Computed values

PbSnSe3 (Amm2) by MACE-MPA-0 (machine-learned potential) (remark: doubtful: it relaxed to a cell whose proportions differ from the given one's by over 8%) -> mean atomic volume 32 A^3/atom
Hf3Zr3FeBi2 (P-62m) by r²SCAN -> cell length a 7.855 Å, c-axis lattice parameter 3.648 Å, density 10.93 g/cm³, mean distance to the closest neighbouring atom 2.831 Å
ordered ZnS0.2Te0.8 (Imm2) by PBEsol -> formation energy per atom -0.5 eV atom⁻¹
TaRuCo2 (I4/mmm) by WC -> mean density of states in a window of roughly ±0.2 eV centred on E_F 0.810 states/eV per atom, mean Fermi velocity ⟨v_F⟩ 3.025 10⁵ m/s
NbMo2O8 (C2/m) by PBEsol -> mean atomic volume 16 A^3/atom
wurtz-stannite Ag2HgGeS4 (Pmn2_1) by PBEsol -> formation energy per atom -0.2 eV atom⁻¹
Fe2Pd3Ni3 (Pmmm) by mBEEF -> net magnetic moment μ 1.2 μ_B/atom
Zr2CuAsP (P3m1) by r²SCAN -> cell length a 3.845 Å, c-axis lattice parameter 13.50 Å, density 6.762 g/cm³, mean distance to the closest neighbouring atom 2.495 Å, minimum first-shell distance around Cu 2.221 Å, first-shell Cu bond distance (max.) 2.227 Å
laitakarite (Bi4Se3) (R-3m) by vdW-DF3-opt2 -> mean atomic volume 30 A^3/atom [measured: volume = 30.08 Å³/atom (diffraction)]
BaTa2As2O11 (R-3m), +3% shear strain between [1-100] and [11-20] by HSE06 -> calculated bandgap energy 4.3 eV
ThTeF2 (Pmmn) by PBEsol -> formation energy per atom -3.0 eV atom⁻¹
HfMnIr2Co2Ga2 (P-4m2) by HSE06 -> net magnetic moment μ 0.7 μ_B/atom
TaIr7 (Fm-3m) by MS-B86bl -> formation energy per atom -0.3 eV atom⁻¹
Cu4In4Se7S (Imm2), -3.6% uniaxial strain along [010], other dimensions held by r²SCAN -> strain-induced change in total energy 11.21 meV atom⁻¹, uniaxial normal stress (compression negative) -4.048 GPa
Hg2Mg3S4Se (I-4m2) by MACE-MPA-0 (machine-learned potential) -> formation energy per atom -0.9 eV atom⁻¹
Nb6NiAg (Pm-3) by SevenNet-l3i5 (machine-learned potential) -> mean atomic volume 17 A^3/atom
Ti2Fe2Rh2SiAl (P-4m2) by BEEF-vdW -> net magnetic moment μ 0.1 μ_B/atom
Pt4NiCu3 (P4/mmm), +3% uniaxial strain along [100] by r²SCAN -> mean atomic volume 13 A^3/atom
SrCaNI (P-6m2), P3m1 order with 0% unlike pairs by PBEsol -> mean atomic volume 24 A^3/atom
LiAgBa2Te2F2 (P-4m2), on the lattice of LiAgPb2Te2F2 by PBEsol -> mean distance to the closest neighbouring atom 2.655 Å, average distance from the Ba site to its 4 nearest neighbors 2.576 Å
Ti7Te (Fm-3m) by r²SCAN -> B_0 117 GPa
Hf2V3Rh (R-3m), +0.5% biaxial strain in the (0001) plane by r²SCAN -> mean density of states in a window of roughly ±0.2 eV centred on E_F 0.531 states/eV per atom, strain-induced change in total energy 0.607 meV atom⁻¹, average in-plane stress (tensile positive) 1.185 GPa
Ag5Au2 (I4/mmm), +2% biaxial strain in the (100) plane, other dimensions held by LDA (remark: doubtful: the k-mesh, or the interpolation on it, may be too coarse) -> mean density of states in a window of roughly ±0.2 eV centred on E_F 0.241 states/eV per atom
Mn4FeIr3 (I4/mmm) by HSE06 (remark: doubtful) -> formation energy per atom -0.2 eV atom⁻¹
Y2FeC2 (C2/m), -3% biaxial strain in the (001) plane by PBEsol -> cell length a 10.44 Å, lattice parameter b 4.822 Å, c-axis lattice parameter 6.752 Å, density 5.912 g/cm³, mean distance to the closest neighbouring atom 2.053 Å, minimum first-shell distance around C 1.837 Å
C10H7N3 (P-1) by PET-MAD-S 1.6+D3(BJ) (machine-learned potential) -> mean atomic volume 10 A^3/atom [measured: volume = 10.56 Å³/atom (293 K, diffraction)]
C2H18CdN2O12S2 (P-1), at 0.5 GPa by rVV10 (remark: doubtful) -> hole effective mass m_h* harmonically averaged over directions 3.938 mₑ
Sc2S2Se (R-3m) by rev-vdW-DF2 -> electron effective mass m* 0.77 mₑ
Cr2NiSn3 (Cmmm) by PBEsol -> minimum optical phonon frequency ω_min at the Γ point (imaginary modes negative) 74.00 cm^-1
TlGaF6 (R-3), on the lattice of InGaF6 by r²SCAN -> isotropic shear modulus μ (Hill approximation) 25.77 GPa, Hill-averaged Young's modulus 64.32 GPa, single-crystal elastic constant C11 69.87 GPa, single-crystal elastic constant C12 9.37 GPa, single-crystal elastic constant C13 40.67 GPa
VCrP8 (C2) by HSE06 (remark: doubtful: it includes the strain energy of another functional's geometry) -> formation energy per atom -0.3 eV atom⁻¹
BaAl2TiO6 (P4/mmm) by TASK -> hole effective mass m_h* harmonically averaged over directions 1.974 mₑ